Computed values

[r2SCAN] Ga2As2Se3Te3 (P2/m, no. 10), under uniaxial strain of +1% in the [010] direction, other dimensions fixed: DOS near E_F (about ±0.2 eV) = 0.311 states/eV per atom, energy difference ΔE with respect to the unstrained lattice = 0.694 meV atom⁻¹, stress along the uniaxial loading direction (positive for tension) = 0.977 GPa
[PBEsol+SOC] CuMo2Ti3 (P4/mmm, no. 123): DOS near E_F (about ±0.2 eV) = 1.123 states/eV per atom
[HSE06+D3] WMo2S2Se4 (Cm), -3.6% biaxial strain in the (001) plane, other dimensions held: calculated bandgap energy = 1.43 eV
[r2SCAN] Mg2PbCl6 (P-31m), +1.5% biaxial strain in the (0001) plane: energy difference ΔE with respect to the unstrained lattice = 2.012 meV atom⁻¹, direction-averaged in-plane stress σ_ip (positive for tension) = 0.944 GPa
[PBEsol] Cd3Sn2Se2Te3 (Imm2, no. 44), lattice fixed to that of Sn2Ge3Se2Te3: DOS near E_F (about ±0.2 eV) = 0.198 states/eV per atom
[PBEsol+SOC] bcc antimony, at 4 GPa: mean atomic volume = 24.7 Å3/atom; vs experimental value: Sb (R-3m) at ambient pressure: volume 30.14 Å³/atom (diffraction)
[HSE12s] TiZnIn (P63/mmc): wavenumber of the lowest-lying optical phonon at the Brillouin zone centre (negative if imaginary) = 48.85 cm⁻¹
[r2SCAN] CdPb3Te4 (R-3m, no. 166), (0001) in-plane biaxial strain of +2.4%: m_e* = 0.15 mₑ